First-principles data

Calculations on Cd<sub>2</sub>HgTe<sub>3</sub> (I-4m2, tetragonal) with Stillinger-Weber (force field) yield a bulk modulus K of 43 GPa.
Calculations on K<sub>3</sub>NbO<sub>8</sub> (I-42m, tetragonal) with GGA-PBEsol yield a lowest zone-centre optic mode frequency (negative when imaginary) of 29.05 cm-1, an average ε<sub>∞</sub> of 2.818, a directionally averaged long-wavelength refractive index of 1.679 and a birefringence n<sub>∥</sub> − n<sub>⊥</sub> relative to the optic axis of 0.001.
Calculations on Ba2CuTlO5 (P4/mmm) with GGA-PBE (remark: doubtful) yield a DOS within ~0.2 eV of E<sub>F</sub> of 0.657 states/eV per atom.
Calculations on tetragonal VIr (+0.75% equibiaxial strain in (001)) with GGA-PBE yield a lowest zone-centre optic mode frequency (negative when imaginary) of 155.7 cm-1.
With PET-OMAD-S (machine-learned potential), we obtain for B1-MoN (Fm-3m, cubic) a formation energy per atom of -0.23 eV atom⁻¹. In experiments on MoN (phase not stated), the formation enthalpy is -17 kcal/mol.
Calculations on SrNb<sub>2</sub>O<sub>6</sub> (P4/mmm, tetragonal) with GW (G0W0@PBE) yield a calculated band gap E<sub>g</sub> of 2.68 eV. As measured, SrNb2O6 (P21/c) has a band gap of 4.18 eV (powder, UV-vis diffuse reflectance absorption edge).
Calculations on ScNbO<sub>4</sub> (P-4m2, tetragonal) (under 20 GPa) with GGA-PBEsol yield a cell volume per atom of 9.6 Å3/atom.
With r²SCAN, we obtain for full-Heusler VFe<sub>2</sub>Al a lowest zone-centre optic mode frequency (negative when imaginary) of 253.7 cm-1.